Simulation summary

tetragonal RuGe₂ in #140 | SevenNet-l3i5 (machine-learned potential) | shear modulus (Hill average): 27.50 GPa | Young's modulus (Hill average): 78.25 GPa | elastic constant C11: 224.2 GPa | elastic constant C12: 152.7 GPa | elastic constant C13: 120.7 GPa | elastic constant C33: 284.4 GPa
MgZnPbSnSe4 in P2/m | SevenNet-l3i5 (machine-learned potential) | shear modulus (Hill average): 17.79 GPa | Young's modulus (Hill average): 48.25 GPa | Poisson's ratio (Hill average): 0.356 | longitudinal speed of sound in a polycrystal: 3.578 km/s | transverse speed of sound in a polycrystal: 1.691 km/s | elastic Debye temperature: 195.3 K
trigonal HfMo₃C₂N₂ in #164 | MACE-MPA-0 (machine-learned potential) | shear modulus (Hill average): 98.88 GPa | Young's modulus (Hill average): 268.4 GPa | elastic constant C11: 459.4 GPa | elastic constant C12: 205.4 GPa | elastic constant C13: 237.2 GPa | elastic constant C33: 571.2 GPa
tetragonal Ta₂VRh in #123 | PET-OMat-S (machine-learned potential) | shear modulus (Hill average): 72.37 GPa | Young's modulus (Hill average): 194.8 GPa | elastic constant C11: 291.4 GPa | elastic constant C12: 195.1 GPa | elastic constant C13: 154.4 GPa | elastic constant C33: 308.3 GPa
zinc-blende GaN in F-43m | PBEsol | shear modulus (Hill average): 106.4 GPa | Young's modulus (Hill average): 268.5 GPa | elastic constant C11: 270.3 GPa | elastic constant C12: 147.0 GPa | elastic constant C44: 153.3 GPa | Poisson's ratio (Hill average): 0.262 [measured: C11 = 285 GPa (4.7 K, picosecond acoustics); GaN (F-43m): Young's modulus = 293 GPa (film, Berkovich nanoindentation), C12 = 149 GPa (film, 515 nm, 295 K, surface Brillouin scattering), C44 = 157.7 GPa (film, 515 nm, 295 K, surface Brillouin scattering); GaN (P63mc): shear modulus = 123 GPa (isotropic average of measured elastic constants), Poisson's ratio = 0.183 (298 K)]
orthorhombic NbWSiP in #44 | PET-OMat-S (machine-learned potential) | shear modulus (Hill average): 91.86 GPa | Young's modulus (Hill average): 237.2 GPa | Poisson's ratio (Hill average): 0.291 | longitudinal speed of sound in a polycrystal: 5.920 km/s | transverse speed of sound in a polycrystal: 3.215 km/s | elastic Debye temperature: 426.6 K
monoclinic MgNb₂O₆ in #12 | PBEsol | shear modulus (Hill average): 46.70 GPa | Young's modulus (Hill average): 123.0 GPa | Poisson's ratio (Hill average): 0.317 | longitudinal speed of sound in a polycrystal: 6.162 km/s | transverse speed of sound in a polycrystal: 3.192 km/s | elastic Debye temperature: 460.6 K
CaNiPd in Imma | PET-OMat-S (machine-learned potential) | shear modulus (Hill average): 39.58 GPa | Young's modulus (Hill average): 103.7 GPa | Poisson's ratio (Hill average): 0.310 | longitudinal speed of sound in a polycrystal: 4.679 km/s | transverse speed of sound in a polycrystal: 2.457 km/s | elastic Debye temperature: 316.2 K
B2ClBr5 in Pm | rVV10 | shear modulus (Hill average): 5.07 GPa | Young's modulus (Hill average): 12.93 GPa | Poisson's ratio (Hill average): 0.276
tetragonal MgAg₂SnSe₄ in #121 | SevenNet-l3i5+D3(BJ) (machine-learned potential) | shear modulus (Hill average): 10.25 GPa | Young's modulus (Hill average): 28.78 GPa | elastic constant C11: 55.51 GPa | elastic constant C12: 46.94 GPa | elastic constant C13: 45.44 GPa | elastic constant C33: 63.00 GPa
monoclinic CsK₃Ag₂As₂ in #6 | PBEsol | shear modulus (Hill average): 9.60 GPa | Young's modulus (Hill average): 25.03 GPa | highest zone-centre vibration of the computed cell: 225.6 cm⁻¹ | energy of mixing from Cs2AgAs and K2AgAs in the Cmcm structure: 14.07 meV/atom | Poisson's ratio (Hill average): 0.303 | longitudinal speed of sound in a polycrystal: 2.858 km/s
Cs2NaTa3O9 in P-3m1 | PBEsol | shear modulus (Hill average): 121.3 GPa | Young's modulus (Hill average): 301.7 GPa | elastic constant C11: 358.5 GPa | elastic constant C12: 110.4 GPa | elastic constant C13: 125.3 GPa
tetragonal BaCa₄Cd in #123 | PET-OMAD-S (machine-learned potential) | shear modulus (Hill average): 10.60 GPa | Young's modulus (Hill average): 26.60 GPa | elastic constant C11: 35.51 GPa | elastic constant C12: 6.20 GPa | elastic constant C13: 14.21 GPa | elastic constant C33: 23.17 GPa
trigonal RaPbSeO₆ in #149 | PBEsol | shear modulus (Hill average): 32.77 GPa | Young's modulus (Hill average): 87.12 GPa | elastic constant C11: 165.4 GPa | elastic constant C12: 93.40 GPa | elastic constant C13: 47.29 GPa
tetragonal Na₂RuO₂Cl₄ in #139 | MACE-MPA-0 (machine-learned potential) | shear modulus (Hill average): 9.49 GPa | Young's modulus (Hill average): 24.59 GPa | elastic constant C11: 64.00 GPa | elastic constant C12: 15.64 GPa | elastic constant C13: 13.06 GPa | elastic constant C33: 15.16 GPa
cubic Zr₃P₄ in #220 | PET-OMat-S (machine-learned potential) | shear modulus (Hill average): 55.40 GPa | Young's modulus (Hill average): 145.4 GPa | elastic constant C11: 204.4 GPa | elastic constant C12: 91.91 GPa | elastic constant C44: 54.86 GPa | Poisson's ratio (Hill average): 0.313
rhombohedral Sc₂SeS in #160 | PET-OMat-S (machine-learned potential) | shear modulus (Hill average): 53.65 GPa | Young's modulus (Hill average): 133.9 GPa | elastic constant C11: 146.6 GPa | elastic constant C12: 48.01 GPa | elastic constant C13: 60.26 GPa | elastic constant C33: 169.7 GPa
orthorhombic Ga₆PAs₄Sb in #25 | GFN1-xTB (tight binding) | shear modulus (Hill average): 28.21 GPa | Young's modulus (Hill average): 72.91 GPa | Poisson's ratio (Hill average): 0.292 | Vickers hardness (empirical estimate): 4.260 GPa | longitudinal speed of sound in a polycrystal: 4.426 km/s | transverse speed of sound in a polycrystal: 2.398 km/s
BaSrZn2O4 in Pmn21 | SevenNet-0+D3(BJ) (machine-learned potential) | shear modulus (Hill average): 42.27 GPa | Young's modulus (Hill average): 110.6 GPa | highest zone-centre vibration of the computed cell: 627.6 cm⁻¹ | energy of mixing from SrZnO2 and BaZnO2 in the Pnma structure: 14.12 meV/atom | Poisson's ratio (Hill average): 0.308 | longitudinal speed of sound in a polycrystal: 5.098 km/s
tetragonal Ba₃GaO₅ in #140 | MACE-MPA-0 (machine-learned potential) | shear modulus (Hill average): 20.46 GPa | Young's modulus (Hill average): 55.30 GPa | elastic constant C11: 85.91 GPa | elastic constant C12: 50.70 GPa | elastic constant C13: 46.93 GPa | elastic constant C33: 96.42 GPa
tetragonal CoPt₈ in #139 | EAM (force field) | shear modulus (Hill average): 73.64 GPa | Young's modulus (Hill average): 203.6 GPa | elastic constant C11: 394.4 GPa | elastic constant C12: 214.0 GPa | elastic constant C13: 253.5 GPa | elastic constant C33: 360.7 GPa
tetragonal Y₄ZnGa₃ in #123 | PET-OMat-S (machine-learned potential) | shear modulus (Hill average): 27.74 GPa | Young's modulus (Hill average): 72.57 GPa | elastic constant C11: 120.9 GPa | elastic constant C12: 11.18 GPa | elastic constant C13: 56.69 GPa | elastic constant C33: 75.99 GPa
Cd5S4Te in P3m1 | Stillinger-Weber (force field) | shear modulus (Hill average): 34.71 GPa | Young's modulus (Hill average): 86.79 GPa | elastic constant C11: 106.2 GPa | elastic constant C12: 35.96 GPa | elastic constant C13: 31.73 GPa | elastic constant C33: 110.3 GPa
trigonal LiYAl₄ in #164 | PET-OMat-S (machine-learned potential) | shear modulus (Hill average): 36.96 GPa | Young's modulus (Hill average): 92.90 GPa | elastic constant C11: 127.0 GPa | elastic constant C12: 34.36 GPa | elastic constant C13: 31.73 GPa | elastic constant C33: 123.8 GPa